Calculated properties

Mg3MnTe4 [P-4m2, #115] was studied in r²SCAN (remark: without scattering by spins), where its lattice thermal conductivity κ_a at 300 K from r2SCAN BTE calculations equals 12.26 W m-1 K-1, its b-axis lattice thermal conductivity at 300 K from the Boltzmann transport equation with r2SCAN equals 12.26 W m-1 K-1, its c-axis κ_lat at 300 K from first-principles Boltzmann transport (r²SCAN) equals 12.02 W m-1 K-1, its isotopically pure average lattice thermal conductivity at 300 K (r2SCAN, BTE) equals 12.59 W m-1 K-1 and its κ_L along the highest-κ direction at 300 K (r2SCAN, BTE) equals 12.26 W m-1 K-1. MnFe2Sn3 [Cmmm, #65] was studied in r²SCAN, where its D_calc equals 7.74 g/cm³, its energy above the convex hull of competing phases equals 40 meV/atom, its cohesive energy (E_coh) equals 3.70 eV per atom and its N(E_F) equals 0.62 per eV per atom. Within r2SCAN with the gap of HSE06, with independent particles, Pb2TiO(AsO4)2 [P2_1/c, #14] is found to have a largest principal static electronic refractive index n(0) of 2.08 and an effective single-oscillator energy of 8.2 eV. Sc5Sb4Te [Immm, #71] was studied in r²SCAN, where its computed VBM–CBM gap equals 0.0 eV. Within r²SCAN, BaLa2PdO5 [P4/mbm, #127] is found to have a κ_L along the highest-κ direction at 300 K (r2SCAN, BTE) of 2.59 W m-1 K-1. Zr3AlC4 [Pm-3m, #221] was studied in linear response in r2SCAN, where its λ equals 0.54. Within r2SCAN+rVV10, ZrW4O12(013) [P2_1/c, #14] is found to have a specific surface energy of 1.2 J m⁻². Within r²SCAN, PZT 75/25 [Pm, #6] is found to have a D_calc of 7.84 g/cm³, an energy above the convex hull of competing phases of 29 meV/atom and a cohesive energy (E_coh) of 6.00 eV per atom. Within linear response in r2SCAN, ScZr3N4 [Pm-3m] is found to have a λ of 0.595. Ca2TbRuO6 [P2_1/c, #14] was studied in HSE06 (remark: 4f levels left out), where its computed VBM–CBM gap equals 2.5 eV. Within r2SCAN+rVV10, CrV2Te4 [Cm, #8] is found to have a D_calc of 6.47 g/cm³, an energy above the convex hull of competing phases of 3 meV/atom, a cohesive energy (E_coh) of 3.93 eV per atom and a N(E_F) of 0.33 per eV per atom. Within r2SCAN+rVV10, Ba3LaO4(001) [C2/m, #12] is found to have a work function φ of 2.7 eV. Within Boltzmann equation in the hybrid HSE06, Ni2Mn3O8 [C2/m] (temperature: 300) (remark: without scattering by spins) is found to have a HSE06-BTE ⟨κ_l⟩ at 300 K of 25.74 W m-1 K-1, a min. principal κ_L (300 K, BTE, HSE06) of 16.19 W m-1 K-1 and a max/min LTC anisotropy at 300 K (DFT-HSE06 + BTE) of 1.95. stannite Ag2ZnSnTe4 was studied in r²SCAN, where its net magnetization equals 0.0 μ_B/atom. Sr6Nb2O11(1-11) [P1, #1] was studied in r²SCAN (remark: may be polar), where its specific surface energy equals 1.1 J m⁻². HfMoN2 [P-6m2, #187] was studied in HSE06, where its D_calc equals 11.63 g/cm³ and its energy above the convex hull of competing phases equals 259 meV/atom. MnFeCo2 [P4/mmm, #123] was studied in OFR2, where its cell volume per atom equals 11 A^3/atom. Within DD-r2SCANH with spin-orbit coupling, Ba3La4O9 [R3, #146] is found to have a DD-r²SCANH direct–fundamental gap difference E_g,dir − E_g of 0.00 eV. Within r²SCAN, NbGaSi [Cmcm, #63] is found to have a cell volume per atom of 15 A^3/atom. Within optB86b-vdW, Bi2As2Se3 [R-3m, #166] is found to have a net magnetization of 0.0 μ_B/atom. aluminium diboride [P6/mmm, #191] (wavelength: 215, thickness: 10) was studied in r²SCAN, where its color coordinate a* equals 5, its b* equals 13, its CIELAB chroma equals 14, its solar absorptance of a flat surface equals 23 %, its daylight transmittance at a film thickness of 10 nm equals 59 % and its spectral width of the hyperbolic region equals 0.17 eV. Within HSE06, BiClF2 [Cmcm] is found to have a computed lowest direct bandgap of 4.63 eV. Within r2SCAN, from the optical spectrum, HfTi3C4 [Cmmm, #65] is found to have a conduction-electron plasma energy of 3.71 eV. C15 MgCu2 was studied in r²SCAN, where its cell volume per atom equals 14 A^3/atom. In experiments on it, the volume is 14.42 Å³/atom (diffraction).